compound & symmetry & system & theory & remark & result & experimental value \\
\hline
CuI & P-3m1 & sheet, 1 layer & v2-sregTM & - & electron affinity 2.58 eV & CuI (F-43m): electron affinity 3 eV \\
Zr$_{3}$Se$_{2}$Te$_{4}$ & P-3m1 & neutral Zr-site vacancy (V$_{\mathrm{Zr}}$) (next to 6 Te), 36-atom cell, chemical potentials of the pure elements & r2SCAN+D3(BJ) & - & E$_{f}$ 5.46 eV & - \\
1T-PdSe2 & P-3m1 & (11-20) surface, 3.8 Å film & DFT-HSE06 & - & vacuum work function 4.49 eV & PdSe2 (puckered pentagonal layered, Pbca): work function 4.88 eV (film, 20 layers, Kelvin probe force microscopy) \\
TiPt$_{3}$Se$_{8}$ & P-3m1 & neutral Se on the Pt site (Se$_{\mathrm{Pt}}$) (site 2 of 2), 36-atom cell, chemical potentials of the pure elements & rVV10 & - & E$_{f}$ 1.58 eV & - \\
Mg$_{3}$La$_{4}$Ge & P4/mmm & (110) surface, 13.9 Å thick film & DFT-PBEsol & - & density of states within about 0.2 eV of the Fermi energy 0.924 states/eV per atom & - \\
BiSbSeTe2 & R-3m & sheet, 3 layers & MS0 & doubtful & ionization potential 4.97 eV & - \\
ZrSb & Cmcm & neutral Sb-site vacancy (V$_{\mathrm{Sb}}$) (9-fold site), 36-atom simulation cell, Sb-rich chemical potentials & r2SCAN+D3(BJ)-ATM & doubtful: it includes the strain energy of another functional's geometry & E$_{f}$ 3.15 eV & - \\
RbHgSbSe$_{3}$ & P2$_{1}$/c & - & DFT-HSE06 & - & formation energy per atom -0.62 eV atom⁻¹ & - \\
ScHf2NbO8 & I-4 & neutral O vacancy (3-fold site), 24-atom cell & DSH & - & calculated maximum gap around the Fermi energy 2.610 eV; calculated energy gap between occupied and unoccupied states 2.589 eV; total spin magnetic moment of the cell 2 μ_B; maximum spin magnetic moment on a single atom 0.573 μ_B & - \\
Nb$_{3}$MoRu & Cmcm & (110) surface, 8.7 Å thick film & optPBE-vdW & - & density of states within about 0.2 eV of the Fermi energy 0.837 states/eV per atom & - \\
magnesium orthogermanate (Mg$_{2}$GeO$_{4}$) & Imma & Ga substitutional on Ge (Ga$_{\mathrm{Ge}}$), 1/4 substitution & LDA+U & - & total spin magnetic moment of the cell 0.959 μ_B; maximum spin magnetic moment on a single atom 0.159 μ_B & - \\
Pb$_{7}$S$_{2}$Te$_{5}$ & P-1 & Na substitutional on Pb (Na$_{\mathrm{Pb}}$) (next to 6 Te), 1/14 substitution & PET-OMAD-S (machine-learned potential) & - & energy of substitution -0.69 eV & - \\
Hf$_{2}$AlGe$_{4}$ & P-4m2 & Zr substitutional on Hf (Zr$_{\mathrm{Hf}}$), 1/8 substitution & DFT-HSE06 & - & density of states within about 0.4 eV of the Fermi energy 0.223 states/eV per atom & - \\
pyrite-type plumbic oxide & Pa-3 & Ga substitutional on Pb (Ga$_{\mathrm{Pb}}$), 1/8 substitution & DFT-PBEsol & - & total spin magnetic moment of the cell 1.031 μ_B; maximum spin magnetic moment on a single atom 0.130 μ_B & - \\
Y$_{3}$ScAl$_{4}$ & P4/mmm & - & DFT-PBEsol & - & density of states within about 0.2 eV of the Fermi energy 0.367 states/eV per atom; Voigt–Reuss–Hill shear modulus 40.50 GPa; E$_{VRH}$ 101.8 GPa; elastic stiffness coefficient c$_{11}$ 90.05 GPa; elastic stiffness coefficient c$_{12}$ 59.05 GPa; elastic stiffness coefficient c$_{13}$ 59.35 GPa & - \\
SrCuNiF$_{6}$ & C2 & neutral F self-interstitial (F$_{\mathrm{i}}$), supercell of 27 atoms & LDA+U & - & total spin magnetic moment of the cell 10 μ_B; maximum spin magnetic moment on a single atom 1.917 μ_B & - \\